First-principles data

CdSc₂O₄ (space group No. 227) / DD-r2SCANH with spin-orbit coupling / computed bandgap energy: 5.5 eV
Sc₆MoO₁₂ (space group No. 148) / r2SCAN / magnetic moment: 0.0 μB/atom
Cu(CO2)(BF4) (space group C2), (100) surface / r2SCAN+U+rVV10 / surface formation energy: 0.1 J m⁻²
YWB₄ (space group No. 65) / r2SCAN / enthalpy of formation: -0.6 eV per atom
L12 VCo₃ / r2SCAN / average volume per atom: 11 Å³ per atom [experiment: VCo3 (P6/mmm): volume = 11.21 Å³/atom (diffraction)]
AgAlSi2AsP3 (space group P1), (1-10) surface / r2SCAN (remark: may be polar) / surface formation energy: 0.9 J m⁻²
(SF₃)(BF₄) (space group No. 198) / HSE06 / computed minimum direct energy gap: 7.71 eV
cubic perovskite SrHfO₃ / r2SCANh / optical dielectric constant: 3.90 / min ω_opt(Γ): 10 1/cm / highest zone-centre phonon wavenumber with the longitudinal-optical (LO) correction: 768 1/cm